DFT results

Task: estimate the DFT-PBEsol result for ordered Sc<sub>0.5</sub>In<sub>0.5</sub>N in P3m1.
Answer: mean clamped-ion dielectric constant 6.943

Q: What does MACE-MPA-0 (machine-learned potential) give for MnFe in P4/mmm?
A: The volume per atom is 10.8 Å³/atom.

Q: What does DFT (r2SCAN) give for a neutral Ge-site vacancy (next to 3 Fe and 6 Hf) in HfFeGe in P31m (periodic cell with 27 atoms)?
A: The DOS near E<sub>F</sub> (about ±0.4 eV) is 0.681 states/eV per atom, the degree of spin polarisation around E<sub>F</sub> is -30.26 %, the net spin magnetic moment per cell is 15.99 μ_B and the largest single-site spin moment (m<sub>max</sub>) is 2.401 μ_B.

Q: What does PBE+D3(BJ) give for TaS2 in R-3m?
A: The lattice parameter along the a axis is 3.329 Å, the c-axis length is 17.85 Å, the theoretical density is 7.129 g/cm3, the mean nearest-neighbor separation is 2.466 Å and the average interlayer spacing is 5.949 Å.
Experiment gives TaS2 (hexagonal) a density of 6.86 g/cm³ (298 K).

Q: What does vdW-DF give for LuFeGaO<sub>4</sub> in Cm?
A: The largest single-site spin moment (m<sub>max</sub>) is 3.664 μ_B.

Q: What does PBE+D3(BJ) give for a 2D sheet of ordered As<sub>2</sub>S<sub>1.5</sub>Se<sub>1.5</sub> in Cm (2 ML) (remark: doubtful)?
A: The electron affinity χ is 4.20 eV.

Q: What does PBE+D3(BJ) give for a sheet of Mo2SSe3 in Cm (2 layers) (remark: doubtful)?
A: The IP is 4.74 eV.

Task: estimate the SCC-DFTB (tight binding) result for the (100) surface of AgSi4 in Fmmm (4.9 Å film).
Answer: surface energy per unit area 0.53 J/m2

Task: estimate the rev-vdW-DF2 result for GeBi<sub>2</sub>Te<sub>4</sub> in R3m.
Answer: volume per atom 32.6 Å³/atom
Measurements on GeBi2Te4 (R-3m) find a volume of 29.61 Å³/atom (diffraction).

Q: What does DFT-PBEsol give for a Ga atom occupying a Ge lattice site in SrTiGeO<sub>5</sub> in P2<sub>1</sub>/c (1/4 substitution)?
A: The substitution energy E<sub>sub</sub> is 1.78 eV.

Task: estimate the HSEsol result for a (11-20) slab of Tl<sub>2</sub>VCS in P-6m2 (3.5 Å slab).
Answer: largest single-site spin moment (m<sub>max</sub>) 1.053 μ_B

Task: estimate the DFT-PBEsol result for neutral antisite Mg on the Zn sublattice in ordered Mg<sub>0.5</sub>Zn<sub>0.5</sub>O in P3m1 (periodic cell with 36 atoms).
Answer: mean outward displacement of first-shell atoms from the defect site -0.008 Å and maximum atomic displacement in the host lattice 0.032 Å